DFT results

We ran PBEsol on cubic Na3CaLuSe4 [P-43m, No. 215] and found that its static k value is 8.

When hexagonal NiAgIn [P63/mmc, No. 194] is calculated with PBE, the volume is 17 Å^3/atom.

When trigonal TiSSe [P-3m1, No. 164] is calculated with rev-vdW-DF2, the E_f is -1.2 eV atom⁻¹.

We ran SCAN on IrPdNi2Si4 [Pm] (+2% biaxial strain in the (010) plane) and found that its average DOS within approximately ±0.2 eV of the Fermi level is 0.272 states/eV per atom.

We ran PBE on orthorhombic TiSi [Cmmm, No. 65] (+2.25% shear strain between [010] and [001]) and found that its average DOS within approximately ±0.2 eV of the Fermi level is 0.554 states/eV per atom and its Fermi-surface average of vF is 4.425 10⁵ m/s.

When zinc-blende CdS is calculated with PBE (remark: doubtful), the one-third of the trace of the high-frequency dielectric tensor is 6.295 and the long-wavelength index of refraction (isotropic average) is 2.509. Measurements on it find an electronic permittivity of 5.27 (zincblende) and a refractive index of 2.5 (hawleyite, at 589 nm).

When orthorhombic Sb2GeO5 [Cmc21, No. 36] (+0.75% shear strain between [100] and [001]) is calculated with PBEsol, the mean nearest-neighbour distance is 1.892 Å, the minimum first-shell distance around O is 1.765 Å and the maximum first-shell O–neighbour separation r_max is 2.321 Å.

When Heusler ZrCu2Al [Fm-3m] is calculated with PBE, the volumetric mass density is 6.666 g/cm³, the mean nearest-neighbour distance is 2.707 Å, the unit-cell parameter a is 6.252 Å and the mean distance d_avg of the 8 nearest atoms from the Al site is 2.707 Å. In experiments on ZrCu2Al (Fm-3m), a = 6.216 Å.

We ran rigid-ion Morse (force field) on MgAl2O4 spinel [Fd-3m, No. 227] (-1.5% biaxial strain in the (001) plane) and found that its strain energy is 2.809 meV atom⁻¹ and its ⟨σ∥⟩ (tension positive) is -3.278 GPa.

When MnFe2PdNi8 [Pmmm] is calculated with WC, the average DOS within approximately ±0.4 eV of the Fermi level is 0.779 states/eV per atom, the spin polarization near the Fermi level is -37.58 % and the maximum local spin moment is 3.338 μ_B.

We ran LDA on Cu [Fm-3m] and found that its average DOS within approximately ±0.2 eV of the Fermi level is 0.286 states/eV per atom, its Fermi-surface average of vF is 11.20 10⁵ m/s, its Voigt–Reuss–Hill shear modulus is 64.07 GPa, its Hill-averaged Young's modulus is 172.9 GPa, its single-crystal elastic constant C11 is 234.3 GPa and its single-crystal elastic constant C12 is 168.9 GPa. Experiment gives it a shear modulus of 45 GPa (fcc), a Young's modulus of 120 GPa (hard drawn), a C11 of 170 GPa (fcc, single crystal, listed beside 0 K calculations) and a C12 of 125 GPa (single crystal, 0 K).

When rhombohedral TiAl3O6 [R3, No. 146] (+0.75% biaxial strain in the (0001) plane) is calculated with PBEsol, the average DOS within approximately ±0.2 eV of the Fermi level is 0.491 states/eV per atom, the spin polarization near the Fermi level is 100 %, the maximum local spin moment is 0.771 μ_B, the strain energy is 1.467 meV atom⁻¹ and the ⟨σ∥⟩ (tension positive) is 3.639 GPa.

When cubic PbF2 is calculated with WC+SOC, the calculated direct band gap is 4.319 eV. In experiments on PbF2 (Fm-3m), the band gap is 5.84 eV (298 K, reflectance).

When monoclinic Cu2Ga2S3Se [C2, No. 5] is calculated with PBEsol (remark: without LO-TO splitting), the ω_max(Γ) is 354 cm-1.

When orthorhombic Au2PbPSb [Amm2, No. 38] is calculated with PBE, the volume is 27 Å^3/atom.

When tetragonal MnFePd3Ni3 [P-4m2, No. 115] (-2% biaxial strain in the (001) plane) is calculated with PET-OMat-S (machine-learned potential), the volume is 13 Å^3/atom.

When rutile HfO2 [P42/mnm, No. 136] is calculated with PBEsol (remark: doubtful; without LO-TO splitting), the ω_max(Γ) is 799 cm-1. Measurements on HfO2 (monoclinic, P21/c) find a highest zone-centre phonon of 774 cm⁻¹ (highest Raman-active mode, Raman spectroscopy).

We ran PBEsol+D3(BJ) on rhombohedral HgGeSb2 [R3m, No. 160] (+1.6% uniaxial strain along [0001]) and found that its average DOS within approximately ±0.2 eV of the Fermi level is 0.334 states/eV per atom.

When hexagonal Au2AgSn [P-6m2, No. 187] (+2% biaxial strain in the (0001) plane) is calculated with LDA, the volume is 21 Å^3/atom.

When tetragonal SnOS [P4/nmm, No. 129] is calculated with r2SCAN+rVV10, the volume is 16 Å^3/atom.

When rhombohedral ZrTaNbVC4 [R3m, No. 160] (+3% biaxial strain in the (0001) plane) is calculated with PBEsol, the electronic DOS g(EF) is 0.461 states/eV per atom, the strain energy is 33.42 meV atom⁻¹ and the ⟨σ∥⟩ (tension positive) is 15.67 GPa.

When hexagonal Na3Eu3GeAs4 [P63mc, No. 186] is calculated with PBE+U, the net magnetic moment μ is 1.9 μB per atom.

We ran r2SCAN on CuAu-I ordered InGaAs2 [P-4m2, No. 115] and found that its volume is 26 Å^3/atom.

When tetragonal SrAl2ZrO6 [I-42m, No. 121] (at 10 GPa) is calculated with MACE-MPA-0 (machine-learned potential), the volume is 10 Å^3/atom.

We ran PBE+D4 on hexagonal InTe [P-6m2, No. 187] (+0.75% biaxial strain in the (0001) plane) (remark: doubtful: the gap is so narrow that the bands may be crossed or inverted) and found that its calculated VBM–CBM gap is 0.0 eV. As measured, unstrained InTe (I4/mcm) has a band gap of 0.22 eV (polycrystal, optical absorption).

We ran PBE on InGa3P4 [R3m] (-2.4% uniaxial strain along [1-100]) and found that its average transverse strain is 0.560 %.

We ran GW (G₀W₀@PBE) on tetragonal MgZnO2 [P4/mmm, No. 123] (-0.75% biaxial strain in the (001) plane) and found that its calculated VBM–CBM gap is 3.5 eV. Experiment gives MgZnO2 (alloy, P63mc) a band gap of 4.5 eV (film).

When cubic Cr4GeS8 [F-43m, No. 216] is calculated with r2SCAN (remark: doubtful: the run may have ended in a false, metastable or unconverged electronic or spin state), the calculated direct band gap is 0.538 eV.

When hexagonal LiCuSi [P-62m, No. 189] is calculated with PBEsol (remark: without LO-TO splitting), the ω_max(Γ) is 449 cm-1.

We ran SevenNet-0 (machine-learned potential) on zinc-blende GaN [F-43m] (at 8 GPa) and found that its volume is 11 Å^3/atom. As measured, GaN (P63mc) at ambient pressure has a volume of 11.52 Å³/atom (diffraction).

When Ga3AlN2P2 [Cm] is calculated with WC, the average DOS within approximately ±0.2 eV of the Fermi level is 0.087 states/eV per atom.

We ran LDA on CdCl2-type NiCl2 (-1% biaxial strain in the (0001) plane) (remark: without LO-TO splitting) and found that its ω_max(Γ) is 282 cm-1.